First-principles data

Task: estimate the r²SCAN-L result for Ni2Ge (P-62m) (remark: doubtful: it includes the strain energy of another functional's geometry).
Answer: enthalpy of formation -0.24 eV atom⁻¹
In the lab, Ni2Ge (Pnma) shows a formation enthalpy of -110.1 kJ/mol.

Q: What does GAM give for ordered AgAl0.5Ga0.5O2 (R-3m, no. 166)?
A: The enthalpy of formation is -1.31 eV atom⁻¹.

Q: What does PBEsol give for YPt5 (Cm, no. 8)?
A: The enthalpy of formation is -0.60 eV atom⁻¹.

Task: estimate the PBEsol result for Y2InGa2P5 (I4mm, no. 107).
Answer: enthalpy of formation -0.60 eV atom⁻¹

Task: estimate the MS-PBEl result for InAl2B2As5 (P1, no. 1) (P1 atomic arrangement with 63% mixed pairs) (remark: doubtful: it includes the strain energy of another functional's geometry).
Answer: enthalpy of formation -0.14 eV atom⁻¹

Task: estimate the MACE-MPA-0 (machine-learned potential) result for lanthanum diantimonide (P4/nmm, no. 129).
Answer: enthalpy of formation -0.80 eV atom⁻¹
As measured, LaSb2 (Cmce) has a formation enthalpy of -276 kJ/mol, or -0.954 eV/atom (300 K, direct-reaction isoperibol calorimetry).

Task: estimate the r2SCAN result for CoTeMoO6 (P21212) (remark: not the ground state; doubtful: it includes the strain energy of another functional's geometry).
Answer: enthalpy of formation -1.56 eV atom⁻¹

Task: estimate the vdW-DF-C09 result for W2VSe4Te2 (P3m1, no. 156) (remark: doubtful: it includes the strain energy of another functional's geometry).
Answer: enthalpy of formation -0.38 eV atom⁻¹

Task: estimate the vdW-DF-C09 result for anatase titania.
Answer: enthalpy of formation -3.37 eV atom⁻¹
Experiment gives it a formation enthalpy of -939.7 kJ/mol (anatase, 298 K).

Q: What does RPA@PBEsol give for diplatinum silicide (I4/mmm, no. 139) (remark: doubtful: it includes the strain energy of another functional's geometry)?
A: The enthalpy of formation is -0.68 eV atom⁻¹.
Measurements on it find a formation enthalpy of -213.4 kJ/mol.

Task: estimate the optPBE-vdW result for Sr4Zn3Si (Pmm2, no. 25).
Answer: enthalpy of formation -0.31 eV atom⁻¹

Q: What does PET-OMat-S (machine-learned potential) give for PuAl3 (Pm-3m, no. 221)?
A: The enthalpy of formation is -0.32 eV atom⁻¹.
In experiments on PuAl3 (phase not stated), the formation enthalpy is -180.8 kJ/mol, or -0.4685 eV/atom.